DFT results

Compound & Symmetry & System & expt. & Theory & Result \\
\hline
BaSrTe2 & R-3m & - & - & PBE & calculated smallest direct band-gap energy Eg,dir 2.20 eV \\
η-MgZn2 & P63/mmc & compare: elements & volume 16.23 Å³/atom (diffraction), formation enthalpy -32.7 kJ/mol, or -0.113 eV/atom (MgZn2 type (C14), 298 K) & RPBE & volume calculated with the RPBE functional 17.37 Å³/atom; ΔEf (RPBE) -0.132 eV/atom \\